Simulation summary

## KSb5S8 (space group Pc)
r²SCAN+D4 results
formation energy: -0.48 eV per atom

## Lu5In3 (space group P63/mcm)
r²SCAN+D4 results
volume: 26.6 Å³ per atom

## B1 CeN
r²SCAN0 results
volume: 17.6 Å³ per atom
experiment: volume = 15.73 Å³/atom (diffraction)

## BaMnF4 (space group Cmc21)
HSEsol results
lattice constant a: 4.186 Å
lattice constant b: 15.039 Å
lattice constant c: 5.921 Å
experiment: a = 4.22, b = 15.1, c = 6 Å (255 K, diffraction, on the paper's own axes)

## rock-salt EuTe
BEEF-vdW results
remark: without LO-TO splitting
highest zone-center phonon: 98 cm⁻¹
experiment: EuTe (Fm-3m): highest zone-centre phonon = 110 cm⁻¹ (at 5 K, by far-infrared transmission, on a film)

## tetragonal CsPb2Br5
SCAN results
lattice constant a: 8.498 Å
lattice constant c: 15.423 Å
experiment: a = 8.48, c = 15.25 Å (body-centered tetragonal, 300 K)

## CsInCl3 (space group I4/m)
DFT-r2SCAN results
calculated band gap: 2.27 eV
experiment: optical gap = 2.9 eV (charge-ordered distorted double perovskite, 300 K, optical absorbance in diamond anvil cell)

## Tl2SnS3 (space group C2/m), after r2SCAN+rVV10 structural relaxation
DD-r²SCANH with spin-orbit coupling results
calculated least direct gap: 1.72 eV
experiment: band gap = 1.44 eV (monoclinic)